DFT results

At the r2SCAN+rVV10 level, Pt₂Ga₂Te₅ (#164) shows a ΔHf of -0.42 eV atom⁻¹.

According to DFT-r2SCAN, Sc₂O₃ (#72) (NSP calculation) has a ΔHf of -3.76 eV atom⁻¹. Experiment gives Sc2O3 (cubic, Ia-3) a formation enthalpy of -1909 kJ/mol, or -3.957 eV/atom.

According to DFT-r2SCAN, MnNiGa (#107) has a ΔHf of -0.27 eV atom⁻¹.

At the r2SCANh level, Gd₂Nb₂O₇ (#227) shows a ΔHf of -3.28 eV atom⁻¹.

At the r2SCAN+rVV10 level, PtSiSb₂ (#36) shows a ΔHf of -0.37 eV atom⁻¹.

According to DFT-r2SCAN, K₂Se₂O₇ (#1) has a ΔHf of -1.19 eV atom⁻¹.

At the DFT-r2SCAN level, VCo₃ (#221) shows a ΔHf of -0.04 eV atom⁻¹.

At the DFT-r2SCAN level, Co₂FeGa (#225) shows a ΔHf of -0.25 eV atom⁻¹. When it is measured, the formation enthalpy is -103.2 kJ/mol (powder, 298 K, high-temperature direct synthesis calorimetry).

According to r2SCAN+U, AcNiO3 (Pm-3m) has a ΔHf of -2.48 eV atom⁻¹.

According to DFT-r2SCAN, TiNbMn₄ (#186) has a ΔHf of -0.09 eV atom⁻¹.

According to DFT-r2SCAN, Sn₅Ge₄ (#164) has a ΔHf of 0.04 eV atom⁻¹.

At the HSE06+D3 level, (C₂N₂)(Cl₂) (#166) shows a ΔHf of 0.45 eV atom⁻¹.

At the r2SCAN+U level, Ni₂V₂O₇ (#43) shows a ΔHf of -1.92 eV atom⁻¹.

At the DFT-r2SCAN level, InVF₆ (#148) shows a ΔHf of -3.05 eV atom⁻¹.

At the DFT-r2SCAN level, LuSbO₄ (#13) shows a ΔHf of -2.58 eV atom⁻¹.

According to DFT-r2SCAN, Ag₂ScRuO₅ (#2) has a ΔHf of -1.50 eV atom⁻¹.

According to DFT-r2SCAN, Hf₅B₂ (#15) has a ΔHf of -0.34 eV atom⁻¹.

According to r2SCAN+rVV10, BiAl₂O₅ (#4) has a ΔHf of -2.39 eV atom⁻¹.

At the DFT-r2SCAN level, YMgFe₂ (#160) shows a ΔHf of 0.18 eV atom⁻¹.

According to DFT-r2SCAN, PdTiF6 (Fm-3m) has a ΔHf of -2.81 eV atom⁻¹.

At the DFT-r2SCAN level, RhTaO₄ (#109) shows a ΔHf of -2.18 eV atom⁻¹.

According to r2SCAN+rVV10, Pt₄CuSb₃ (#5) has a ΔHf of -0.28 eV atom⁻¹.

At the DFT-r2SCAN level, Tl₂Sn₂TaO₅ (#99) shows a ΔHf of -1.73 eV atom⁻¹.

According to DFT-r2SCAN, Y₂CoVN₄ (#14) (NSP calculation) has a ΔHf of -1.20 eV atom⁻¹.